DFT results

Formula & Space group & System & Functional & Remark & Atomic volume [Å³/atom] & experiment \\
\hline
Hg2Zn5S7 & I-4m2 & -3% biaxial strain in the (001) plane & Stillinger-Weber (force field) & - & 20.7 & - \\
Ti$_5$Sn$_3$ & P6$_3$/mcm & - & SevenNet-0 (machine-learned potential) & - & 19.2 & volume = 19.13 Å³/atom (diffraction) \\
NiCuAl & Imma & P = 1.5 GPa & EAM (force field) & - & 13.6 & - \\
MoSbF6 & P-3 & - & PET-OMat-S (machine-learned potential) & not the ground state & 18.2 & - \\
C28H16N2 & C2/c & at 1.5 GPa & HSE06+D3 & - & 9.4 & C28H16N2 (C2/c) at ambient pressure: volume = 10.38 Å³/atom (190 K, diffraction) \\
MgYPd$_4$SnPb & C2/m & P = 5 GPa & PET-OMat-S (machine-learned potential) & - & 18.2 & - \\
Se & R-3m & - & BEEF-vdW & - & 28.1 & Se (P21/c): volume = 29.25 Å³/atom (150 K, diffraction) \\
Ru$_7$Co & Fm$\bar{3}$m & - & PET-OMat-S (machine-learned potential) & - & 13.4 & - \\